Computed values

Calculations on the tin silicide Sn<sub>3</sub>Si<sub>5</sub> [No. 6] with r2SCAN meta-GGA (remark: doubtful: the gap is so narrow that the bands may be inverted) yield an electron effective mass of 0.15 m0.
In experiments on SrB2SnO6 (R-3), the volume is 11.82 Å³/atom (diffraction). Calculations on dolomite-type SrB<sub>2</sub>SnO<sub>6</sub> [No. 148] with PET-MAD-S 1.6 (machine-learned potential) yield a mean atomic volume of 12 Å3/atom.
With LAK, we obtain for the aluminum tantalum oxide AlTaO<sub>4</sub> [No. 109] (remark: doubtful: it includes the strain energy of another functional's geometry) an energy relative to the Pbcn phase of 45.86 meV/atom.
With HSE06 hybrid DFT, we obtain for CsRbAgSbCl<sub>6</sub> [No. 216] a calculated E<sub>gap</sub> of 2.2 eV.
Calculations on defect chalcopyrite CdGa2Te4 [I-4] with DFT (PBEsol) (remark: doubtful) yield a static relative permittivity of 13.
With r2SCAN meta-GGA, we obtain for Sb<sub>2</sub>O<sub>5</sub> [No. 14] (remark: doubtful) a directionally averaged hole effective mass (harmonic mean) of 1.233 m0.
With DFT (PBEsol), we obtain for In2Al2PBi3 [Pmm2] (+2.25% shear strain between [001] and [100]) an average nearest-neighbor distance of 2.616 angstrom, a minimum first-shell distance around Bi of 2.724 angstrom and a longest center-to-vertex distance in the Bi coordination polyhedron of 2.881 angstrom.
With DFT (PBEsol), we obtain for the hafnium titanium nitride Hf<sub>3</sub>Ti<sub>2</sub>N<sub>5</sub> [No. 166] a density of states within about 0.2 eV of the Fermi energy of 0.332 states/eV per atom.